Calculated properties

Compound, Space group, System, experimental value, Functional, Remark, Result
ZnCN2, C2/c, -, "ZnCN2 (I-42d): volume 13.16 Å³/atom (293 K, diffraction)", r²SCAN+D4, -, atomic volume 12 Å³/atom
In2MgLi, P4/mmm, -, -, r2SCAN meta-GGA, -, phonon-limited resistivity at 300 K along the most conductive direction (r2SCAN) 6.35 μΩ-cm; maximum-to-minimum directional resistivity ratio from the r²SCAN functional 1.19; ρ_ph(77 K) from Ziman's formula with r2SCAN 1.25 μΩ-cm; temperature coefficient of the phonon-limited resistivity at 300 K in r2SCAN 0.354 % per K; Drude momentum relaxation time at T = 300 K calculated with r²SCAN 10.7 fs; unscreened plasma frequency ω_p from the r²SCAN functional 8.24 eV
LaCsTe2, R-3m, -, -, r²SCAN+rVV10, -, calculated band-gap energy 1.9 eV
Ga6P5SCl, Pmn21, -, -, r²SCAN+D4, or more, effective hole mass m_h* along the direction of largest mass 50 m0
InRhLa, P-62m, -, -, linear response in r²SCAN, -, electron-phonon coupling constant λ (r2SCAN) 0.79
NiGeS, R3, -, -, r2SCAN meta-GGA, -, optical permittivity ε_opt 26.13; minimum optical vibrational frequency 130 cm-1; highest zone-centre vibrational frequency including the LO shift 379 cm-1; average Born effective charge of Ni -2.63 e; maximum principal refractive index n_max 5.21
Hg2PbI3Cl3, R3, -, -, r²SCAN+rVV10, -, crystal density 6.29 g/cc; energy above the convex hull of competing phases 113 meV atom⁻¹; cohesive energy E_c 2.11 eV/atom
PtPdSBr2, Cm, start: r²SCAN, -, G0W0@r²SCAN, -, minimum direct G0W0 band gap (r2SCAN starting point) 1.94 eV; minimum direct gap minus fundamental gap from G0W0 on top of r2SCAN 0.44 eV
Ca2NaN, R-3m, -, -, r2SCAN meta-GGA, -, formation energy -0.7 eV/atom
KSnO3H3, R3, -, -, r²SCAN+rVV10, -, net magnetization 0.0 μB per atom
PdSrGe2, Cmcm, -, -, r2SCAN meta-GGA, -, net magnetization 0.0 μB per atom
TaVRu, I4mm, -, -, r2SCAN meta-GGA, -, formation energy -0.3 eV/atom
Pt6Na5Ge6, Im-3m, -, -, r2SCAN meta-GGA, -, calculated band-gap energy 0.0 eV
AuCs2C6, P-3m1, "wavelength: 633, thickness: 10", -, DFT (PBE), -, plasma energy (minimum over polarisation directions) 0.70 eV; transparency bandwidth above the lowest plasmon energy 0.78 eV; power reflection coefficient at 633 nm 3 %; plasmonic FOM (−Re ε/Im ε) at 633 nm 0.00; lightness index L* 38; redness (a*) -4
MgLi4Sb, P6/mmm, -, -, DFT (PBEsol), -, net magnetization 0.0 μB per atom
Sr2Hg, I4/mmm, -, -, r2SCAN meta-GGA, -, crystal density 5.32 g/cc; cohesive energy E_c 1.73 eV/atom